DFT results

VNbO4 (space group Pmma) | r2SCAN meta-GGA | net moment: 0.3 μB per atom
BePr3PS4 (space group P-43m), in the BePr3PSe4 lattice | GGA-PBEsol | net moment: 0.7 μB per atom
Cu2CdSnO4 (space group P4mm) | vdW-DF-C09 (remark: doubtful) | net moment: 0.0 μB per atom
La2MgMoO6 (space group R-3) | GGA-PBE | net moment: 0.2 μB per atom
Ba2CoNiSe4 (space group P4mm) | r2SCAN meta-GGA | net moment: 0.3 μB per atom
CuCdSn2O4 (space group Amm2) | HSE06 hybrid DFT | net moment: 0.1 μB per atom
ZnNi2O4 (space group Imma), -1.5% uniaxial deformation along [100] | GGA-PBE | net moment: 0.1 μB per atom
LaRu3Pb2 (space group P6/mmm), external pressure of 3 GPa | optB88-vdW | net moment: 0.1 μB per atom
TiPbPBr, atomically thin sheet | GGA-PBEsol | net moment: 0.1 μB per atom
tetragonal SrRuO3 (space group I4/mcm) | GGA-PBEsol | net moment: 0.4 μB per atom [observed: SrRuO3 (Pnma): saturation moment per atom = 0.32 μB]
CrTi6C4Al (space group P-6m2), (0001) in-plane biaxial strain of +0.5% | GGA-PBEsol | net moment: 0.2 μB per atom
Fe2Mo (space group P6_3/mmc), +1% uniaxial deformation along [11-20] | GGA-PBE (remark: doubtful) | net moment: 0.4 μB per atom
tetrataenite (NiFe) | r2SCAN meta-GGA | net moment: 1.8 μB per atom [observed: Fe0.5Ni0.5 (alloy, Fm-3m): saturation moment per atom = 1.69 μB (experimental value quoted from Swartzendruber et al.)]
CoO2, atomically thin sheet, uniaxial strain εyy = +0.8%, y in-plane and ⊥ shortest lattice vector | GGA-PBEsol | net moment: 0.3 μB per atom
MnBr2, atomically thin sheet, biaxial in-plane strain ε = +1.5% | r2SCAN meta-GGA | net moment: 1.7 μB per atom
Mn2SiO4 (space group Fd-3m) | GGA-PBEsol (remark: not the ground state) | net moment: 1.4 μB per atom
Mn2Fe4CdGe (space group R-3m) | GGA-PBEsol | net moment: 1.3 μB per atom
Co3NiSiGe (space group Pm), (010) biaxial strain, ε∥ = +4.5%, ε⊥ = 0 | GGA-PBE | net moment: 0.3 μB per atom
CoCrGe2 (space group P2_1) | GGA-PBEsol | net moment: 0.2 μB per atom
PbVO2S (space group P4/mmm), at 3 GPa | GGA-PBE | net moment: 0.2 μB per atom
WRuIrCo (space group Pmmm), on the lattice of NbRuIrCo | DFT-LDA | net moment: 0.0 μB per atom
Co5Pd3 (space group P-6m2) | GGA-PBE | net moment: 1.2 μB per atom
Co (space group Fm-3m) | GGA-PBEsol | net moment: 1.6 μB per atom [observed: saturation moment per atom = 1.7 μB (close-packed cubic)]
Mn6Co7Al16 (space group Fm-3m) | GGA-PBE | net moment: 0.5 μB per atom